Computed values

1. tetragonal AlZnCaLiO₄ (space group No. 82): HSE06 theoretical smallest direct band-gap energy Eg,dir 5.20 eV, ρ_calc 3.69 g cm⁻³, E_hull (compound itself excluded from the hull) 48 meV atom⁻¹
2. YSiBO5 (space group P3121): HSE06 theoretical smallest direct band-gap energy Eg,dir 6.74 eV
3. triclinic Al₃GaO₆ (space group No. 2): HSE06 theoretical smallest direct band-gap energy Eg,dir 5.94 eV; vs experimental value: Al3GaO6 (alloy, R-3c): band gap = 7.88 eV (film, XPS energy-loss onset)
4. orthorhombic Cu₂PbO₃ (space group No. 59): HSE06 theoretical smallest direct band-gap energy Eg,dir 3.16 eV, ρ_calc 6.10 g cm⁻³, E_hull (compound itself excluded from the hull) 73 meV atom⁻¹
5. trigonal AlSiCN (space group No. 156): HSE06 theoretical smallest direct band-gap energy Eg,dir 2.77 eV
6. monoclinic Ti₃HfTl₈O₂₀ (space group No. 6): HSE06 theoretical smallest direct band-gap energy Eg,dir 1.81 eV, ρ_calc 9.14 g cm⁻³
7. Ca2CoMnSi2O10 (space group P-1): HSE06 theoretical smallest direct band-gap energy Eg,dir 2.03 eV
8. monoclinic InLi₆N₃ (space group No. 9): HSE06 theoretical smallest direct band-gap energy Eg,dir 2.57 eV
9. trigonal Al₁₃SbP₁₀S₃ (space group No. 143): r2SCAN+rVV10 theoretical smallest direct band-gap energy Eg,dir 2.09 eV
10. Hg2CdZnTe4 (space group R3m): HSE06 theoretical smallest direct band-gap energy Eg,dir 0.62 eV, theoretical band gap with SOC 0.31 eV
11. rhombohedral TlAl₃B₄O₁₂ (space group No. 155): HSE06 theoretical smallest direct band-gap energy Eg,dir 3.46 eV
12. monoclinic NaSbO₄H₂ (space group No. 14): HSE06 theoretical smallest direct band-gap energy Eg,dir 3.83 eV
13. SrMnO3 (space group R-3m): HSE06 theoretical smallest direct band-gap energy Eg,dir 3.75 eV, ρ_calc 5.37 g cm⁻³, E_hull (compound itself excluded from the hull) 13 meV atom⁻¹; vs experimental value: SrMnO3 (4H hexagonal perovskite, P63/mmc): band gap = 2.5 eV (film, UV-Vis transmission)
14. rhombohedral ferric molybdate (space group No. 148): r2SCAN+U theoretical smallest direct band-gap energy Eg,dir 2.99 eV
15. Li2Mg11Cd4Ge2Te18 (space group C222): r2SCAN theoretical smallest direct band-gap energy Eg,dir 1.59 eV
16. rhombohedral MgY₂O₂Se₂ (space group No. 166): HSE06 theoretical smallest direct band-gap energy Eg,dir 3.69 eV
17. orthorhombic lithium orthovanadate (space group No. 31): r2SCAN theoretical smallest direct band-gap energy Eg,dir 4.52 eV; vs experimental value: optical gap = 3.87 eV (single crystal, UV-visible transmission edge)
18. triclinic Ba₄Ge₅Si₃O₂₀ (space group No. 1): HSE06 theoretical smallest direct band-gap energy Eg,dir 5.57 eV, ρ_calc 4.23 g cm⁻³, E_hull (compound itself excluded from the hull) 25 meV atom⁻¹
19. tetragonal Zn₃MgO₄ (space group No. 121): HSE06 theoretical smallest direct band-gap energy Eg,dir 3.10 eV; vs experimental value: Mg0.25Zn0.75O (alloy, wurtzite, P63mc): band gap = 3.8 eV (film, 300 K, optical absorption)
20. orthorhombic Al₃AsS₃ (space group No. 36): HSE06 theoretical smallest direct band-gap energy Eg,dir 3.29 eV, theoretical band gap with SOC 3.28 eV
21. OsBeSi (space group I4mm): r2SCAN theoretical smallest direct band-gap energy Eg,dir 1.71 eV
22. tetragonal Ti₂Sr₃BaGe₂O₁₂ (space group No. 123): HSE06 theoretical smallest direct band-gap energy Eg,dir 3.35 eV, theoretical band gap with SOC 2.95 eV
23. triclinic In₂CsTe₄ (space group No. 2): r2SCAN+rVV10 theoretical smallest direct band-gap energy Eg,dir 0.95 eV
24. monoclinic ScBeZnMgNaSe₅ (space group No. 6): HSEsol theoretical smallest direct band-gap energy Eg,dir 2.23 eV, ρ_calc 4.45 g cm⁻³, E_hull (compound itself excluded from the hull) 52 meV atom⁻¹
25. orthorhombic Si₃C₃H₄ (space group No. 20): HSE06 theoretical smallest direct band-gap energy Eg,dir 3.92 eV
26. orthorhombic VNbO₅ (space group No. 62): HSE06 theoretical smallest direct band-gap energy Eg,dir 3.31 eV, theoretical band gap with SOC 3.27 eV
27. orthorhombic VTi₂GaO₈ (space group No. 64): HSE06 theoretical smallest direct band-gap energy Eg,dir 2.47 eV, theoretical band gap with SOC 2.43 eV
28. ZnSeCl (space group P-3m1): HSE06 theoretical smallest direct band-gap energy Eg,dir 2.24 eV
29. monoclinic Mg₂Si₂As₃P (space group No. 5): HSE06 theoretical smallest direct band-gap energy Eg,dir 1.83 eV
30. spinel CdY₂Se₄: HSE06 theoretical smallest direct band-gap energy Eg,dir 1.48 eV, theoretical band gap with SOC 1.33 eV
31. Sr7Mg5Si8O28 (space group P1): MS2 theoretical smallest direct band-gap energy Eg,dir 4.65 eV
32. tetragonal GaZn₂AgTe₄ (space group No. 121): r2SCAN+rVV10 theoretical smallest direct band-gap energy Eg,dir 1.26 eV